[r2SCAN meta-GGA] InSbO4 [I-4] (remark: doubtful: it relaxed to a cell whose proportions differ from the given one's by over 8%): volume = 22 Å³/atom
[GGA-PBEsol] Pt-Ag-Ga compound Pt2AgGa [P4/mmm]: volume = 15 Å³/atom
[GGA-PBEsol] Ti-Sn compound Ti2Sn [P6_3/mmc]: volume = 18 Å³/atom; vs expt.: volume 17.81 Å³/atom (diffraction)
[GGA-PBEsol] InAl4PAs4 [R3m], biaxially strained by +2% in the (0001) plane: volume = 24 Å³/atom
[PET-OMAD-S (machine-learned potential)] Ti-W-Al compound Ti2WAl [P4/mmm]: volume = 16 Å³/atom
[HSE06 hybrid DFT] IrPTe [P2_13]: volume = 18 Å³/atom
[r2SCAN+SOC] ordered AlP0.25Sb0.75 [P3m1]: volume = 27 Å³/atom
[MACE-MPA-0 (machine-learned potential)] Y-Ru-Ni compound Y3RuNi2 [P4/mmm]: volume = 20 Å³/atom
[HISS] L10 MnAl, uniaxial strain ∥ [100]: -1% (remark: doubtful): volume = 16 Å³/atom
[PET-OMAD-S (machine-learned potential)] Au-Ag compound Au5Ag [P-6m2]: volume = 17 Å³/atom
[r2SCAN meta-GGA] Ba3SrTaNbS9 [P3m1]: volume = 27 Å³/atom
[r2SCAN meta-GGA] Rh3Pt6Zn2Cd [C2/m]: volume = 15 Å³/atom